With HISS, we obtain for MgGa2GeN4 (space group #31) a calculated HISS band gap of 4.49 eV and a calculated smallest vertical gap relative to the band gap Eg, both from HISS of 0.00 eV. Calculations on hexagonal gadolinium indate with HISS yield a calculated HISS band gap of 4.18 eV and a calculated smallest vertical gap relative to the band gap Eg, both from HISS of 0.29 eV. Calculations on Au2TeS (space group Cm) with HISS yield a calculated HISS band gap of 0.29 eV and a calculated smallest vertical gap relative to the band gap Eg, both from HISS of 1.46 eV. Experimentally, SrGeO3 (Pm-3m) has a band gap of 2.7 eV (cubic perovskite). Calculations on SrGeO3 (space group Pm-3m) with HISS yield a calculated HISS band gap of 3.04 eV and a calculated smallest vertical gap relative to the band gap Eg, both from HISS of 0.70 eV. With HISS, we obtain for MgGaH5 (space group Pnma) a calculated HISS band gap of 5.52 eV and a calculated smallest vertical gap relative to the band gap Eg, both from HISS of 0.05 eV. With HISS, we obtain for CuGa5Te8 (space group P-42m) a calculated HISS band gap of 1.24 eV and a calculated smallest vertical gap relative to the band gap Eg, both from HISS of 0.04 eV.